Computed values

Experimentally, TlGaTe2 (I4/mcm) has a volume of 30.48 Å³/atom (diffraction). Within DFT (LDA), TlGaTe2 (thallium gallium ditelluride) in I4/mcm, no. 140 is found to have a V/N of 28.9 Å³/atom.
Within PET-OMat-S (machine-learned potential), FeO6Pb2Ta in Pmm2, no. 25 is found to have a V/N of 13.4 Å³/atom.